Simulation summary

Ga4PAs3 in Pmm2, no. 25 by GW (G0W0 from PBE) -> computed band-gap energy 1.60 eV [lab value: Ga4PAs3 (alloy, F-43m): band gap 1.72 eV (film, photoluminescence)]
YGaAl2N4 in Pmm2 by GGA-PBEsol -> calculated density 5.404 g/cm3, average nearest-neighbor distance 2.045 Å, lattice constant a 3.052 Å, b lattice parameter 4.354 Å, length of lattice vector c 6.212 Å, average distance from the Ga site to its 6 nearest neighbors 2.250 Å